DFT results

Crystal & Symmetry & Case & Method & Ionization potential [eV] & measured \\
\hline
NaHS(100) surface & P2$_1$/m & 11.3 Å film & DFT (PBEsol) & 4.98 & - \\
ordered W$_{0.5}$Mo$_{0.5}$Se$_2$ & C2/m & 2D form, 1 layer & HSEsol & 5.70 & - \\
alpha-CuInSe$_2$(110) surface & - & 10.2 Å film & DFT (PBE) & 4.97 & CuInSe2 (I-42d): ionisation energy 5.65 eV (single crystal, (011) face, photoelectron spectroscopy) \\
β-GaSe & P63/mmc & sheet, 1 layer & SCAN & 6.10 & GaSe (P-6m2): ionisation energy 5.4 eV (ultraviolet photoemission in ultrahigh vacuum) \\